{"compound": "Nb", "space_group": "Im-3m", "method": "rev-vdW-DF2", "longitudinal sound speed [km s⁻¹]": 4.91, "transverse sound velocity [km s⁻¹]": 1.66, "θD [K]": 206, "observed": "longitudinal speed of sound = 4.92 km/s (polycrystal, 293 K), transverse speed of sound = 2100 m/s (bcc), Debye temperature = 275 K (low-temperature value)"}
{"compound": "L12 ZrRh3", "space_group": "Pm-3m", "method": "revTPSS", "a-axis lattice constant [Å]": 3.911, "observed": "a = 3.887 Å (Cu3Au-type, rhodium-rich end of homogeneity range)"}
{"compound": "CsOH", "space_group": "Cmc2_1", "method": "LAK", "theoretical energy band gap [eV]": 4.43}
{"compound": "RbFeMo2O8", "space_group": "P-3m1", "method": "BEEF-vdW", "remark": "without LO-TO splitting", "highest phonon wavenumber at q = 0 (without LO–TO splitting) [cm-1]": 919}
{"compound": "rutile CrO2", "method": "r2SCAN0", "θD [K]": 853}
{"compound": "B1 MgO", "method": "r2SCAN0", "polycrystalline shear modulus G [GPa]": 144, "isotropic modulus of elasticity E [GPa]": 340, "effective isotropic Poisson ratio": 0.182, "elastic constant C11 [GPa]": 334, "elastic constant C12 [GPa]": 99.7, "elastic constant C13 [GPa]": 99.7, "observed": "shear modulus = 130.2 GPa (experimental value quoted from Sinogeikin and Bass), Young's modulus = 300 GPa (rock-salt), Poisson's ratio = 0.18 (298 K), C11 = 297.1 GPa (rock salt, single crystal, 293 K), C12 = 95.1 GPa (periclase, single crystal, 298 K)"}
{"compound": "CsSnI3", "space_group": "Pnma", "system": "r2SCAN+rVV10 optimized structure", "method": "B3LYP", "remark": "it relaxed far from the starting structure", "theoretical energy band gap [eV]": 1.59}
{"compound": "rutile ZnF2", "method": "RPBE", "polycrystalline shear modulus G [GPa]": 30.8, "isotropic modulus of elasticity E [GPa]": 81.6, "effective isotropic Poisson ratio": 0.326, "elastic constant C11 [GPa]": 91.0, "elastic constant C12 [GPa]": 58.0, "elastic constant C13 [GPa]": 69.2, "observed": "shear modulus = 39.4 GPa, Poisson's ratio = 0.334 (rutile, 296 K, Hill average from single-crystal elastic constants, ultrasonic pulse), C11 = 125.5 GPa, C12 = 91.8 GPa, C13 = 83 GPa"}